First-principles data

Calculations on Hf2TaSe3Te3 (P3m1) ((0001) plane strained biaxially by -4.5%) with r2SCAN+D3(BJ) yield a lattice constant a of 3.585 Å, a lattice constant c of 20.03 Å, a density of 8.623 g/cm³, a mean distance to the nearest neighbour of 2.704 Å, a shortest distance from Se to its first shell of neighbours of 2.593 Å and a longest distance from Se to its first shell of neighbours of 2.635 Å.

Calculations on GeGa2O4 (Ama2) (-2% biaxial strain in the (010) plane) with r²SCAN yield a lattice constant a of 8.119 Å, a lattice constant b of 9.945 Å, a lattice constant c of 4.976 Å, a density of 4.564 g/cm³, a mean distance to the nearest neighbour of 1.829 Å and a shortest distance from Ga to its first shell of neighbours of 1.783 Å.

With r²SCAN, we obtain for SrZn2InGa (I4mm) a lattice constant a of 4.422 Å, a lattice constant c of 11.30 Å, a density of 6.058 g/cm³ and a mean distance to the nearest neighbour of 2.766 Å.

Calculations on Cs2IrClBr5 (I4mm) with PBEsol yield a lattice constant a of 7.365 Å, a lattice constant c of 10.62 Å, a density of 5.146 g/cm³ and a mean distance to the nearest neighbour of 2.710 Å.

With r2SCAN+D3(BJ), we obtain for Bi2Te3-type In2Te3 a lattice constant a of 4.266 Å, a lattice constant c of 29.41 Å, a density of 6.582 g/cm³, a mean distance to the nearest neighbour of 2.930 Å, a shortest distance from In to its first shell of neighbours of 2.877 Å and a longest distance from In to its first shell of neighbours of 3.145 Å. Measurements on it find a = 4.27, c = 29.65 Å (tetradymite type, high-pressure phase). Measurements on In2Te3 (sphalerite, F-43m) find a density of 5.8 g/cm³ (high-temperature form).

Calculations on Sc5RuAl4 (P4/mmm) with r²SCAN yield a lattice constant a of 3.328 Å, a lattice constant c of 16.78 Å, a density of 3.876 g/cm³ and a mean distance to the nearest neighbour of 2.877 Å.

Calculations on TaMoVCrC2 (P4mm) (+1% axial strain in the [110] direction) with r²SCAN yield a lattice constant a of 3.115 Å, a lattice constant c of 7.119 Å, a density of 9.706 g/cm³, a mean distance to the nearest neighbour of 2.019 Å, a shortest distance from Ta to its first shell of neighbours of 2.147 Å and a longest distance from Ta to its first shell of neighbours of 2.215 Å.

With r²SCAN, we obtain for RuPSe (P21/c) (+1.5% biaxial strain in the (001) plane) a lattice constant a of 6.025 Å, a lattice constant b of 6.038 Å, a lattice constant c of 6.002 Å, a density of 6.950 g/cm³, a mean distance to the nearest neighbour of 2.409 Å and a shortest distance from P to its first shell of neighbours of 2.402 Å. Experimentally, unstrained RuPSe (arsenopyrite type, P21/c) has a density of 7.14 g/cm³ (298 K, X-ray density).

With r²SCAN, we obtain for KClF6 (R-3) a lattice constant a of 7.402 Å, a lattice constant c of 7.106 Å, a density of 2.785 g/cm³, a mean distance to the nearest neighbour of 1.931 Å, a shortest distance from F to its first shell of neighbours of 1.796 Å and a longest distance from F to its first shell of neighbours of 1.796 Å.

With r²SCAN, we obtain for MnIn2 (P4/mmm) a lattice constant a of 4.757 Å, a lattice constant c of 3.012 Å, a density of 6.933 g/cm³, a mean distance to the nearest neighbour of 2.815 Å and a mean distance from In to its 10 nearest neighbours of 3.074 Å.

Calculations on Pt2ZrS3Se3 (P3m1) (at 2 GPa) with r2SCAN+D3(BJ) yield a lattice constant a of 3.642 Å, a lattice constant c of 15.75 Å, a density of 7.476 g/cm³, a mean distance to the nearest neighbour of 2.492 Å and a mean distance from the Pt site to its 6 nearest neighbours of 2.446 Å.

With r2SCAN+rVV10, we obtain for ottemannite Sn2S3 (Pnma) ((001) plane strained biaxially by -0.5%) a lattice constant a of 8.927 Å, a lattice constant b of 3.741 Å, a lattice constant c of 14.16 Å, a density of 4.687 g/cm³, a mean distance to the nearest neighbour of 2.558 Å and a shortest distance from Sn to its first shell of neighbours of 2.511 Å. Experiment gives Sn2S3 (Pnma) a = 8.864, b = 3.747, c = 14.02 Å (diffraction, on the paper's own axes). Experiment gives unstrained Sn2S3 (ottemannite, Pnma) a density of 4.806 g/cm³ (calculated from X-ray cell).

With r²SCAN, we obtain for Lu2TaNbSe8 (C2) a lattice constant a of 8.088 Å, a lattice constant b of 14.03 Å, a lattice constant c of 6.394 Å, a density of 7.176 g/cm³, a mean distance to the nearest neighbour of 2.562 Å and a β of the conventional cell of 126.8 °.

Calculations on TlAuI2 (C2/m) (+0.5% axial strain in the [001] direction) with r²SCAN (remark: doubtful: two programs disagree under PBEsol) yield a lattice constant a of 9.425 Å.

With r²SCAN, we obtain for NaRhS2 (R-3m) a lattice constant a of 3.609 Å, a lattice constant c of 18.77 Å, a density of 4.471 g/cm³ and a mean distance to the nearest neighbour of 2.512 Å.

With r²SCAN, we obtain for Ga2AlAsSb2 (P3m1) a lattice constant a of 4.244 Å, a lattice constant c of 10.41 Å, a density of 4.961 g/cm³, a mean distance to the nearest neighbour of 2.558 Å, a shortest distance from Ga to its first shell of neighbours of 2.455 Å and a longest distance from Ga to its first shell of neighbours of 2.659 Å.

Calculations on Ra2PdO3 (Immm) with r²SCAN yield a lattice constant a of 4.001 Å, a lattice constant b of 4.155 Å, a lattice constant c of 13.62 Å, a density of 8.896 g/cm³, a mean distance to the nearest neighbour of 2.303 Å and a mean distance from Ra to its 7 nearest neighbours of 2.848 Å.

With r²SCAN, we obtain for Ba2AuP (R3m) a lattice constant a of 4.628 Å, a lattice constant c of 23.79 Å, a density of 5.673 g/cm³ and a mean distance to the nearest neighbour of 3.250 Å.

With r²SCAN, we obtain for Sc2Rh4ZnGa (P4/mmm) a lattice constant a of 4.374 Å, a lattice constant c of 6.182 Å, a density of 8.938 g/cm³ and a mean distance to the nearest neighbour of 2.674 Å.

Calculations on InBiSe2Te (Cm) with r2SCAN+D3(BJ) yield a lattice constant a of 7.107 Å, a lattice constant b of 4.108 Å, a lattice constant c of 9.955 Å, a density of 6.962 g/cm³, a mean distance to the nearest neighbour of 2.861 Å and a mean distance from Bi to its 6 nearest neighbours of 3.046 Å.

Calculations on Li5PS (P4/mmm) with r²SCAN yield a lattice constant a of 4.054 Å, a lattice constant c of 5.965 Å, a density of 1.656 g/cm³ and a mean distance to the nearest neighbour of 2.488 Å.

Calculations on δ-WN with r²SCAN yield a lattice constant a of 2.850 Å, a lattice constant c of 2.894 Å, a density of 16.13 g/cm³, a mean distance to the nearest neighbour of 2.191 Å, a shortest distance from W to its first shell of neighbours of 2.191 Å and a longest distance from W to its first shell of neighbours of 2.191 Å. As measured, it has a = 2.89, c = 2.83 Å (diffraction) and a density of 15940 kg/m³, or 15.94 g/cm³ (hexagonal).

With PBEsol, we obtain for MnPt7 (I4/mmm) a lattice constant a of 5.509 Å, a lattice constant c of 7.820 Å, a density of 19.88 g/cm³ and a mean distance to the nearest neighbour of 2.755 Å.

With r²SCAN, we obtain for Au3In (Pmmn) (pressure: 9 GPa) (remark: doubtful: the k-mesh, or the interpolation on it, may be too coarse) a lattice constant a of 4.645 Å, a lattice constant b of 5.864 Å, a lattice constant c of 5.091 Å, a mean distance to the nearest neighbour of 2.868 Å, a shortest distance from Au to its first shell of neighbours of 2.867 Å and a longest distance from Au to its first shell of neighbours of 2.958 Å. When Au3In (Pmmn) is measured, a = 4.746, b = 5.864, c = 5.168 Å (X-ray diffraction, on the paper's own axes).